- zinc indium telluride (Fd-3m, no. 227): SevenNet-l3i5 (machine-learned potential) volume per atom 32.4 Å³ per atom
- AuCl6Cs2Ga (Fm-3m, no. 225): DFT (PBE) volume per atom 28.2 Å³ per atom
- hafnium(IV) nitride (I-43d, no. 220): DFT (PBEsol) volume per atom 15.3 Å³ per atom
- BaSrZr2O6 (Fm-3m): rSCAN volume per atom 14.5 Å³ per atom
- Ge2Sc2Te5 (P-3m1, no. 164), P-3m1 order with 14% unlike pairs: vdW-DF-cx volume per atom 28.3 Å³ per atom
- ordered In0.6Al0.4As (R3m, no. 160): DFT (r2SCAN) volume per atom 26.2 Å³ per atom
- AgCo4Fe2Si (R-3m, no. 166): DFT (PBEsol) volume per atom 11.3 Å³ per atom
- ordered Si0.5Ge0.5 (I-4m2, no. 119): DFT (LDA) volume per atom 16.3 Å³ per atom
- H4Na2Pt (I4/mmm, no. 139): DFT (PBEsol) volume per atom 12.8 Å³ per atom; vs measured: volume = 13.49 Å³/atom (diffraction)
- Gd2Co7-type La2Ni7: DFT (PBEsol) volume per atom 14.3 Å³ per atom; vs measured: La2Ni7 (P63/mmc): volume = 15.21 Å³/atom (diffraction)
- Zn2Hg2SeTe3 (Cm): Stillinger-Weber (force field) volume per atom 29.3 Å³ per atom
- AsCu4P3Zn4 (P-43m, no. 215), -3% biaxial strain in the (001) plane: PET-OMAD-S (machine-learned potential) volume per atom 14.8 Å³ per atom
- Bi2Cl2SbTa (P-6m2, no. 187): optB88-vdW volume per atom 25.3 Å³ per atom
- Mg6S7Zn (R-3m, no. 166), +0.75% uniaxial strain along [0001]: DFT (PBE) volume per atom 17.7 Å³ per atom
- ordered W0.5Mo0.5S2 (Pm, no. 6), +1.2% biaxial strain in the (001) plane: PBE+D3(BJ) volume per atom 17.8 Å³ per atom
- CaCoSi2O6 (C2/c), +1% uniaxial strain along [010]: DFT (PBEsol) volume per atom 11.0 Å³ per atom; vs measured: unstrained CaCoSi2O6 (C2/c): volume = 11.09 Å³/atom (diffraction)